Simulation summary

CdSiN2 (R3m), -0.5% biaxial strain in the (0001) plane by GGA-PBEsol → unit-cell edge length a 3.117 Å, cell parameter along the c axis 17.17 Å, mass per unit volume 5.809 g cm⁻³, ⟨dNN⟩ 1.830 Å, shortest Si–neighbor distance in the first coordination shell 1.630 Å, maximum first-shell Si–neighbour separation r_max 1.630 Å
Sn3Ge3As8 (R3), -2% uniaxial strain along [0001] by GGA-PBE (remark: without LO-TO splitting) → highest Γ-point phonon frequency 244 cm^-1
InGaAl2N4 (Pm), +1% biaxial strain in the (001) plane by GGA-PBE → computed bandgap 1.55 eV
rock-salt InSb by PET-MAD-S 1.6 (machine-learned potential) → heat of formation -0.05 eV per atom; vs measured: InSb (F-43m): formation enthalpy = -7.44 kcal/mol (298 K)
cubic CdSe (F4̄3m, cubic) by optB86b-vdW → volume per atom 29.1 Å^3/atom; vs measured: CdSe (P63mc): volume = 28.05 Å³/atom (diffraction)
As₂GdNi₈P₃ (Pmmn, orthorhombic) by PBE+U → volume per atom 13.3 Å^3/atom
Al₃Co₂FeNi₂ (I4mm, tetragonal), uniaxial strain ε = +0.8% along [100] by GGA-PBE → electronic DOS in a window of about ±0.2 eV centered on the Fermi energy 0.476 states/eV per atom, spin polarization ratio near the Fermi energy -12.89 %, highest spin moment of any atom 2.774 μ_B
IrNi₅Pd₂Si₈ (Pm, monoclinic), +1.5% axial strain along [100] at fixed cross-section by GGA-PBE → electronic DOS in a window of about ±0.4 eV centered on the Fermi energy 0.310 states/eV per atom, ΔE vs. the undeformed cell 2.462 meV/atom, uniaxial stress (tension positive) 3.897 GPa
GaInMnO₄ (R3m, rhombohedral) by GGA-PBE (remark: not the ground state) → total magnetic moment per atom 0.70 μB per atom
Mg₂MnSe₃ (C2/m, monoclinic), (100) plane strained biaxially by -1% by DFT-LDA → total magnetic moment per atom 0.00 μB per atom
PbSe (Cmcm, orthorhombic) by DFT-LDA → computed lowest direct bandgap 0.581 eV; vs measured: PbSe (rocksalt, Fm-3m): smallest direct gap = 0.29 eV (300 K)
PtS₂Se₂Zr, ultrathin sheet by GGA-PBEsol (remark: doubtful) → valence band maximum below the vacuum level 5.84 eV
O₆Si₂Sn (C2, monoclinic), (001) plane strained biaxially by -0.75% by GGA-PBEsol → volume per atom 14.0 Å^3/atom
ordered Hf₀.₅Ti₀.₅N (P4/mmm, tetragonal), (001) plane strained biaxially by +1% by GGA-PBEsol → electronic DOS in a window of about ±0.2 eV centered on the Fermi energy 0.407 states/eV per atom, mean Fermi velocity ⟨vF⟩ 7.425 10⁵ m/s, mean in-plane stress (negative in compression) 6.217 GPa
InPd (Pm3̄m, cubic) by GGA-PBE → electronic DOS in a window of about ±0.2 eV centered on the Fermi energy 0.382 states/eV per atom, mean Fermi velocity ⟨vF⟩ 9.308 10⁵ m/s, Hill-averaged shear modulus GH 27.92 GPa, E_VRH 77.42 GPa, second-order elastic constant C11 132.1 GPa, second-order elastic constant C12 104.4 GPa
S₂Zr, ultrathin sheet, uniaxial strain of -1.5% parallel to the shortest primitive vector by DFT-LDA → electron affinity (EA) 5.64 eV
CrSi₄W (Cmmm, orthorhombic), (001) plane strained biaxially by -1.6% by DFT-LDA (remark: doubtful) → ΔE vs. the undeformed cell 12.14 meV/atom
hexagonal B₂Hf by LDA (VWN)+SOC → electronic DOS in a window of about ±0.2 eV centered on the Fermi energy 0.099 states/eV per atom
Ba2MnMoO6 (I4/mmm) by DFT-LDA (remark: not the ground state) → total magnetic moment per atom 0.44 μB per atom
Si₂TaTi (P6̄m2, hexagonal) by PET-OMAD-S (machine-learned potential) (remark: without LO-TO splitting) → highest Γ-point phonon frequency 431 cm^-1
CrNbN2 (R-3m), at 10 GPa by GGA-PBEsol → ΔV/V -3.098 %
S₂W (P3̄m1, trigonal) by DFT-LDA → electronic DOS in a window of about ±0.2 eV centered on the Fermi energy 0.361 states/eV per atom, mean Fermi velocity ⟨vF⟩ 4.588 10⁵ m/s, E − E_2H 297.7 meV/atom
AlGa₃La₂Ni₂ (Amm2, orthorhombic) by r2SCAN+rVV10 → volume per atom 19.7 Å^3/atom
SiGe7 (Pmm2), -0.5% biaxial strain in the (001) plane by GGA-PBE → ΔE vs. the undeformed cell 0.528 meV/atom, mean in-plane stress (negative in compression) -0.661 GPa